{"formula": "monoclinic ordered Sn₀.₁₂₅Si₀.₈₇₅", "sg": "P2₁/m", "case": "+1.6% uniaxial deformation along [001]", "xc": "MACE-MPA-0 (machine-learned potential)", "strain energy Es [meV per atom]": 2.121, "longitudinal stress in uniaxial tension (+) or compression (−) [GPa]": 1.925}
{"formula": "cubic BaSrTbTaO₆", "sg": "F4̄3m", "xc": "PBE", "D_calc [g/cc]": 7.134, "mean nearest-neighbour (NN) spacing [Å]": 2.229, "lattice parameter along the a axis [Å]": 8.505, "mean distance between the terbium site and the 6 closest atoms [Å]": 2.249}
{"formula": "orthorhombic YBa₂Cu₃O₇", "case": "-1.5% isotropic strain within the (010) plane", "xc": "r2SCAN+rVV10", "calculated band gap Eg [eV]": 0.00}
{"formula": "tetragonal VZr₂N₃", "sg": "I4/mmm", "case": "at the lattice parameters of HfZr₂N₃", "xc": "PBEsol", "net spin moment [Bohr magnetons per atom]": 0.28}
{"formula": "Nb3MoS7Se", "sg": "P3m1", "case": "+0.5% biaxial strain in the (0001) plane", "xc": "PBE+D3(BJ)", "strain perpendicular to the (0001) plane [%]": -0.171}
{"formula": "tetragonal Mn₂CoPd", "sg": "P4/mmm", "xc": "PET-OMat-S (machine-learned potential)", "wavenumber of the lowest-lying optical phonon at the Brillouin zone centre (negative if imaginary) [cm⁻¹]": 151.2}
{"formula": "rhombohedral Li₂I₃", "sg": "R3̄c", "xc": "SevenNet-l3i5 (machine-learned potential)", "enthalpy of formation [eV/atom]": -0.98}
{"formula": "rhombohedral TlLuTe₂", "sg": "R3̄m", "case": "at the lattice parameters of TlSbTe₂", "xc": "PBE", "G_Hill [GPa]": 18.85, "Young's modulus (Voigt–Reuss–Hill average) [GPa]": 46.87, "single-crystal elastic constant C11 [GPa]": 55.39, "single-crystal elastic constant C12 [GPa]": 14.53, "single-crystal elastic constant C13 [GPa]": 21.61}
{"formula": "rhombohedral Hf₄ZrCN₄", "sg": "R3m", "xc": "LDA", "calculated band gap Eg [eV]": 0.00}
{"formula": "monoclinic CdHg₂Zn₃Te₆", "sg": "Cm", "xc": "Stillinger-Weber (force field)", "remark": "without LO-TO splitting", "highest-frequency Γ mode without LO–TO splitting [cm⁻¹]": 269}
{"formula": "orthorhombic Sr₂TiSnO₆", "sg": "Amm2", "xc": "LDA+U", "hole effective mass (harmonic mean over directions) [m₀]": 1.158}
{"formula": "rhombohedral CoNi₄Si₁₀", "sg": "R3̄m", "xc": "SevenNet-0 (machine-learned potential)", "remark": "without LO-TO splitting", "highest-frequency Γ mode without LO–TO splitting [cm⁻¹]": 353}
{"formula": "NiO", "case": "atomically thin sheet, uniaxial strain of +2.4% in the sheet plane, transverse to the shortest primitive vector, no Poisson relaxation", "xc": "PBEsol", "mean nearest-neighbour (NN) spacing [Å]": 1.887, "vertical distance between the top and bottom atoms [Å]": 0.001, "d_min(O–first shell) [Å]": 1.887, "maximum first-shell bond length around oxygen [Å]": 1.932}
{"formula": "hexagonal FeSi₂", "sg": "P6/mmm", "xc": "PBE", "remark": "doubtful", "volume [Å³ per atom]": 12.2, "experimental value": "FeSi2 (P4/mmm): volume = 12.47 Å³/atom (diffraction)"}
{"formula": "monoclinic Ba₂Sb₂O₅", "sg": "P2₁/c", "case": "+2% isotropic strain within the (001) plane", "xc": "CHGNet 0.3.0 (machine-learned potential)", "strain energy Es [meV per atom]": 3.320, "direction-averaged in-plane stress σip (positive for tension) [GPa]": 1.314}
{"formula": "tetragonal Pb₂HfRuO₆", "sg": "P4/mmm", "case": "P = 9 GPa", "xc": "r2SCAN", "net spin moment [Bohr magnetons per atom]": 0.20}